YVAs2 in P4/mmm, +1.5% biaxial strain in the (001) plane / GGA-PBEsol / average volume per atom 21 Å^3/atom
Nb2TaZrN4 in P2/m, external pressure of 2.5 GPa / GGA-PBE / average volume per atom 11 Å^3/atom
magnesium tin nitride (MgSnN2) in R3m / MACE-MPA-0 (machine-learned potential) / average volume per atom 15 Å^3/atom
B2AsSb in P-4m2 / MACE-MPA-0+D3(BJ) (machine-learned potential) / average volume per atom 16 Å^3/atom
BiCu2Sb in P-6m2 / BLYP / average volume per atom 23 Å^3/atom
ordered Al0.75In0.25 in I4/mmm, (001) in-plane biaxial strain of -2% / PET-OMat-S (machine-learned potential) / average volume per atom 19 Å^3/atom
GaBAsSb in R3m / DFT-LDA / average volume per atom 19 Å^3/atom
TiSnPb2O6 in Amm2 / SevenNet-l3i5 (machine-learned potential) / average volume per atom 15 Å^3/atom
ScTaNO in P-6m2 / MACE-MPA-0 (machine-learned potential) / average volume per atom 11 Å^3/atom
NbKSe3 in R3m / GGA-PBEsol / average volume per atom 27 Å^3/atom
InB7N8 in Imm2 / PBE+D3(BJ) / average volume per atom 10 Å^3/atom
B1 zirconium nitride, (001) in-plane biaxial strain of -0.75% / r²SCAN / average volume per atom 12 Å^3/atom; vs expt.: unstrained ZrN (Fm-3m): volume 11.99 Å³/atom (diffraction)
half-Heusler IrMnSb in F-43m, +2.25% biaxial strain in the (111) plane / GGA-PBE / average volume per atom 20 Å^3/atom
CTi3O8 in P3m1 / SevenNet-l3i5 (machine-learned potential) / average volume per atom 20 Å^3/atom
Y2NBr3 in Ibam, external pressure of 3 GPa / r²SCAN / average volume per atom 23 Å^3/atom
ordered Mg0.75Zn0.25O in Cmmm / RPBE+D3 / average volume per atom 10 Å^3/atom
SMoO6 in P4/mmm, external pressure of 5 GPa / MACE-MPA-0 (machine-learned potential) / average volume per atom 12 Å^3/atom; vs expt.: SMoO6 (C2/c) at ambient pressure: volume 14.08 Å³/atom (153 K, diffraction)
T′-lanthanum cuprate in I4/mmm, uniaxial [110] strain of +3.6% / PET-OMat-S (machine-learned potential) / average volume per atom 15 Å^3/atom; vs expt.: unstrained La2CuO4 (Cmce): volume 13.58 Å³/atom (diffraction)
SnHfPb2O6 in P4/mmm / DFT-LDA / average volume per atom 14 Å^3/atom
CoSc6Te2 in P-62m / GGA-PBEsol / average volume per atom 21 Å^3/atom
Pt8GeSi7 in Pm / GGA-PBE / average volume per atom 16 Å^3/atom
RuPtIr2Si4 in Pm / GGA-PBE / average volume per atom 14 Å^3/atom
B1 barium telluride / RPBE / average volume per atom 46 Å^3/atom; vs expt.: volume 42.62 Å³/atom (diffraction)
Ti2VHfO8 in Cmmm, uniaxial [100] strain of -1.6% / SevenNet-0 (machine-learned potential) / average volume per atom 11 Å^3/atom